Calculated properties

cubic perovskite KNiF3 (Pm-3m, #221), (001) in-plane biaxial strain of -0.75%; PBE (remark: not the ground state; without LO-TO splitting); top zone-centre optical mode: 395 1/cm [measured: unstrained KNiF3 (cubic perovskite, Pm-3m): highest zone-centre phonon = 458 cm⁻¹ (highest of three infrared-active f1u modes, infrared absorption)]
GeVCSn (P3m1); PET-OMat-S (machine-learned potential) (remark: not the ground state; without LO-TO splitting); top zone-centre optical mode: 588 1/cm
MgCdAl4O8 (F-43m); r2SCAN (remark: without LO-TO splitting); top zone-centre optical mode: 844 1/cm
tetragonal SrPbSn2O6 (P4/mmm, #123); PBEsol (remark: without LO-TO splitting); top zone-centre optical mode: 736 1/cm
monoclinic ZnSiO3 (Cm, #8); rigid-ion Morse (force field) (remark: without LO-TO splitting); top zone-centre optical mode: 961 1/cm
BiSbTe3, atomically thin sheet, biaxially strained in plane by +1.5%; PET-OMAD-S+D3(BJ) (machine-learned potential) (remark: without LO-TO splitting); top zone-centre optical mode: 174 1/cm
TiSe2, atomically thin sheet; PBEsol (remark: without LO-TO splitting); top zone-centre optical mode: 309 1/cm
wurtzite MgO, +4.5% shear deformation between [11-20] and [1-100]; PBEsol (remark: without LO-TO splitting); top zone-centre optical mode: 532 1/cm [measured: unstrained MgO (rocksalt, Fm-3m): highest zone-centre phonon = 396.5 cm⁻¹ (single crystal, 295 K, infrared reflectance)]
BAs (F-43m), on the lattice of BP; r2SCAN (remark: without LO-TO splitting); top zone-centre optical mode: 815 1/cm [measured: unstrained BAs (zinc blende, F-43m): highest zone-centre phonon = 697.7 cm⁻¹ (single crystal, Raman spectroscopy)]
wurtzite ZnO, (0001) in-plane biaxial strain of -2.4%; PBE (remark: without LO-TO splitting); top zone-centre optical mode: 566 1/cm [measured: unstrained ZnO (P63mc): highest zone-centre phonon = 551.7 cm⁻¹ (single crystal, 10 K, inelastic neutron scattering)]
tetragonal Pb2HfTaO6 (P4/mmm, #123); MACE-MPA-0 (machine-learned potential) (remark: without LO-TO splitting); top zone-centre optical mode: 612 1/cm
cubic TlF (Fm-3m, #225); PET-OMAD-S (machine-learned potential) (remark: without LO-TO splitting); top zone-centre optical mode: 61 1/cm